Calculated properties

1. niobium telluride (NbTe<sub>2</sub>) (space group R3m): HSEsol calculated band-gap energy 0.00 eV; vs lab value: NbTe2 (C2/m): band gap = 0 eV (a metal, no gap)
2. BaSrCo<sub>2</sub>Ga<sub>2</sub>Sn<sub>4</sub> (space group Amm2), at the lattice parameters of BaSrPt<sub>2</sub>Ga<sub>2</sub>Sn<sub>4</sub>: r²SCAN+rVV10 mean density of states in a window of roughly ±0.2 eV centred on E<sub>F</sub> 0.635 states/eV per atom
3. LaYCuGe (space group Amm2): PBEsol mean atomic volume 23.5 Å³/atom
4. scandium zinc tin oxide (Sc<sub>2</sub>ZnSnO<sub>6</sub>) (space group R3), -2% [0001] uniaxial strain: r2SCAN length of lattice vector a 5.331 angstrom, unit-cell edge length c 13.98 angstrom, ρ 5.356 g/cm^3, nearest-neighbor distance averaged over all atoms 2.034 angstrom, minimum first-shell coordination distance d<sub>min</sub> of Sn 2.026 angstrom, longest Sn bond length in the first coordination shell 2.129 angstrom
5. AlPO<sub>3</sub>Se (space group P1): HSE06 calculated smallest direct gap 4.982 eV
6. HfZrSnTe6 (space group P3m1): r²SCAN+rVV10 lowest zone-center optical phonon frequency (negative if imaginary) 15.93 cm^-1
7. Zn<sub>2</sub>GeO<sub>4</sub> (space group I-42m): r2SCAN ρ 4.821 g/cm^3, nearest-neighbor distance averaged over all atoms 1.822 angstrom, length of lattice vector a 4.751 angstrom, unit-cell edge length c 8.162 angstrom, average Ge-site bond length (4 nearest neighbors) 1.760 angstrom; vs lab value: Zn2GeO4 (R-3): density = 4.823 g/cm³
8. SnPtS4 (space group P3m1), 1 + 1 superlattice: rev-vdW-DF2 mean atomic volume 21.1 Å³/atom
9. NiAs-type IrSb, +3.6% [1-100] uniaxial strain: PBEsol mean density of states in a window of roughly ±0.2 eV centred on E<sub>F</sub> 0.496 states/eV per atom, average v<sub>F</sub> 7.210 10⁵ m/s, total energy per atom referenced to zero strain 9.351 meV/atom, uniaxial stress (+ tensile, − compressive) 4.559 GPa
10. RbPtO<sub>6</sub>I (space group P312): LDA calculated smallest direct gap 2.075 eV
11. titanium selenide (TiSe<sub>2</sub>) (space group R3m): GFN1-xTB (tight binding) (remark: doubtful: it relaxed to a cell whose proportions differ from the given one's by over 8%) lowest zone-center optical phonon frequency (negative if imaginary) 67.78 cm^-1
12. Mg<sub>2</sub>GeSe<sub>4</sub> (space group I-42m): PBEsol+D3 (remark: doubtful: it relaxed to a cell whose proportions differ from the given one's by over 8%) mean atomic volume 26.0 Å³/atom